r2SCAN gives Ni (Pm-3n) a largest atom-resolved magnetic moment of 0.80 μ_B, a volume magnetization μ0M of 0.77 T, an absolute value of the spin polarization at EF of 87 % and a min(E_non-FM) − EFM of 16 meV per magnetic atom. In the lab, Ni (Fm-3m) shows an ordered moment of 0.6 μB (for Ni, reduced to saturation at 0 K) and a saturation magnetisation of 0.641 T.
r2SCAN predicts that SnIrCo₄Sc₁₂ (#71) (remark: the magnetic order is undecided) has a largest atom-resolved magnetic moment of 0.45 μ_B, a volume magnetization μ0M of 0.00 T, an absolute value of the spin polarization at EF of 1 % and a min(E_non-FM) − EFM of 0.0 meV per magnetic atom.
r²SCAN+U+rVV10 predicts that Ti₁₆GdGe₁₅O₄₈ (#1) (remark: the magnetic order is undecided) has a largest atom-resolved magnetic moment of 6.84 μ_B and a volume magnetization μ0M of 0.06 T.
r2SCAN gives GaPt₆U (#123) a largest atom-resolved magnetic moment of 1.41 μ_B, a volume magnetization μ0M of 0.00 T, an absolute value of the spin polarization at EF of 0.00 % and a min(E_non-FM) − EFM of -44 meV per magnetic atom.
r²SCAN+U gives VNiKO₄ (#148) a largest atom-resolved magnetic moment of 1.68 μ_B, a volume magnetization μ0M of 0.00 T and a min(E_non-FM) − EFM of -25 meV per magnetic atom.
r2SCAN predicts that Rh₇Ag₂₄GdF₄₈ (#2) (remark: the magnetic order is undecided) has a largest atom-resolved magnetic moment of 6.83 μ_B, a volume magnetization μ0M of 0.07 T and a min(E_non-FM) − EFM of 0.0 meV per magnetic atom.
r2SCAN gives MgCu2-type Fe₂Sc a largest atom-resolved magnetic moment of 2.46 μ_B, a volume magnetization μ0M of 0.89 T, an absolute value of the spin polarization at EF of 31 % and a min(E_non-FM) − EFM of 151 meV per magnetic atom. Experiment gives Fe2Sc (P63/mmc) a net moment of 0.773 μB/atom (at 4 K, from magnetisation isotherms, on a powder).
r2SCAN predicts that Pd₂Fe (#194) (remark: the magnetic order is undecided) has a largest atom-resolved magnetic moment of 3.29 μ_B, a volume magnetization μ0M of 1.04 T, an absolute value of the spin polarization at EF of 57 % and a min(E_non-FM) − EFM of 1 meV per magnetic atom.
r2SCAN gives CrMn4Si2 (Ibam) a largest atom-resolved magnetic moment of 3.44 μ_B, a volume magnetization μ0M of 0.23 T and an absolute value of the spin polarization at EF of 31 %.
HSE06 gives Ga₄Ni₆Mg₉O₂₁ (#1) (remark: the magnetic order is undecided) a largest atom-resolved magnetic moment of 1.69 μ_B, a volume magnetization μ0M of 0.00 T and a min(E_non-FM) − EFM of -21 meV per magnetic atom.
r2SCAN predicts that TaTiGdO₆ (#30) has a largest atom-resolved magnetic moment of 6.87 μ_B, a volume magnetization μ0M of 0.00 T and a min(E_non-FM) − EFM of -1 meV per magnetic atom.
r²SCAN+rVV10 gives W₆VFeSe₁₆ (#25) a largest atom-resolved magnetic moment of 2.74 μ_B, a volume magnetization μ0M of 0.02 T and an absolute value of the spin polarization at EF of 100 %.
PBEsol predicts that Ir₇Mn₄Ge₆ (#229) has a largest atom-resolved magnetic moment of 3.72 μ_B, a volume magnetization μ0M of 0.00 T, an absolute value of the spin polarization at EF of 0.00 % and a min(E_non-FM) − EFM of -39 meV per magnetic atom. Experiment gives Ir7Mn4Ge6 (Im-3m) an ordered moment of 4.11 μB (for Mn, 10 K, neutron powder diffraction).
r²SCAN+U predicts that LiCrVO4 (Imma) (remark: the magnetic order is undecided) has a largest atom-resolved magnetic moment of 2.40 μ_B, a volume magnetization μ0M of 0.00 T and a min(E_non-FM) − EFM of -16 meV per magnetic atom.
r²SCAN+rVV10 gives Ta10Te5Se14 (R3) (remark: the magnetic order is undecided) a largest atom-resolved magnetic moment of 0.38 μ_B, a volume magnetization μ0M of 0.00 T, an absolute value of the spin polarization at EF of 5 % and a min(E_non-FM) − EFM of -4 meV per magnetic atom.
r2SCAN predicts that Pt₁₆Co₈BP₃ (#99) (remark: the magnetic order is undecided) has a largest atom-resolved magnetic moment of 2.31 μ_B, a volume magnetization μ0M of 0.00 T, an absolute value of the spin polarization at EF of 0.00 % and a min(E_non-FM) − EFM of -3 meV per magnetic atom.
HSEsol gives FeGe16Si6O44(PO4) (C2) (remark: the magnetic order is undecided) a largest atom-resolved magnetic moment of 3.83 μ_B and a volume magnetization μ0M of 0.06 T.
r2SCAN gives Mn₂Lu₂B₇C (#26) a largest atom-resolved magnetic moment of 2.30 μ_B, a volume magnetization μ0M of 0.00 T, an absolute value of the spin polarization at EF of 0.00 % and a min(E_non-FM) − EFM of -7 meV per magnetic atom.
r²SCAN+rVV10 predicts that La12PtBi6Se5 (C2/m) (remark: the magnetic order is undecided) has a largest atom-resolved magnetic moment of 0.10 μ_B, a volume magnetization μ0M of 0.03 T and an absolute value of the spin polarization at EF of 3 %.
r2SCAN gives Ni2Ir5Pt2 (P-3m1) a largest atom-resolved magnetic moment of 0.95 μ_B, a volume magnetization μ0M of 0.00 T, an absolute value of the spin polarization at EF of 0.00 % and a min(E_non-FM) − EFM of -13 meV per magnetic atom.
r2SCAN gives L21 VCo₂Si a largest atom-resolved magnetic moment of 1.20 μ_B, a volume magnetization μ0M of 0.78 T, an absolute value of the spin polarization at EF of 100 % and a min(E_non-FM) − EFM of 99 meV per magnetic atom.
r2SCAN predicts that Hg₃Fe₈Mn₂ (#115) (remark: the magnetic order is undecided) has a largest atom-resolved magnetic moment of 3.74 μ_B, a volume magnetization μ0M of 0.00 T, an absolute value of the spin polarization at EF of 0.00 % and a min(E_non-FM) − EFM of -1 meV per magnetic atom.
r²SCAN+rVV10 predicts that TaSc₃C₃ (#160) (remark: the magnetic order is undecided) has a largest atom-resolved magnetic moment of 0.08 μ_B, a volume magnetization μ0M of 0.05 T and an absolute value of the spin polarization at EF of 29 %.
r2SCAN predicts that Ti5AlSn3 (P63/mcm) has a largest atom-resolved magnetic moment of 0.61 μ_B, a volume magnetization μ0M of 0.00 T, an absolute value of the spin polarization at EF of 0.00 % and a min(E_non-FM) − EFM of -4 meV per magnetic atom.